Calculated properties

DFT-HSE06 run on Cu2Ga2TeSe3 (space group C2) finished: computed smallest direct gap = 1.35 eV, computed band gap with SOC = 1.24 eV
DFT-HSE06 run on YZnAsO (space group P4/nmm) finished: computed smallest direct gap = 1.81 eV; vs lab value: band gap = 1.9 eV (optical)
DFT-HSE06 run on ordered AlSb0.5P0.5 (space group P-4m2) finished: computed smallest direct gap = 1.24 eV
DFT-HSE06 run on tetragonal WO3 (space group P4/nmm) finished: computed smallest direct gap = 1.74 eV, computed band gap with SOC = 1.70 eV; vs lab value: WO3 (P21/c): smallest direct gap = 3.5 eV (direct optical gap, photoelectrochemical), band gap = 2.6 eV
DFT-HSE06 run on CaPtF6 (space group R-3) finished: computed smallest direct gap = 4.99 eV
DFT-HSE06 run on CuZr3(P2O7)4 (space group P1) finished: computed smallest direct gap = 0.77 eV
DFT-HSE06 run on ZnSn2O5 (space group Cmcm) finished: computed smallest direct gap = 2.97 eV, computed band gap with SOC = 2.75 eV
DFT-HSE06 run on CuAlGeTe4 (space group I-4) finished: computed smallest direct gap = 1.33 eV, computed band gap with SOC = 0.53 eV
PBE0 run on LiSrHf7O16 (space group P1) finished: computed smallest direct gap = 2.82 eV, D_calc = 8.52 g/cm^3, formation energy with respect to competing phases = 85 meV per atom
DFT-HSE06 run on CuGa2AsS2 (space group I-4m2) finished: computed smallest direct gap = 1.17 eV
DFT-HSE06 run on CaGa4O7 (space group C2/c) finished: computed smallest direct gap = 4.48 eV
DFT-HSE06 run on Ga6Ge5 (space group R-3c) finished: computed smallest direct gap = 0.12 eV, computed band gap with SOC = 0.06 eV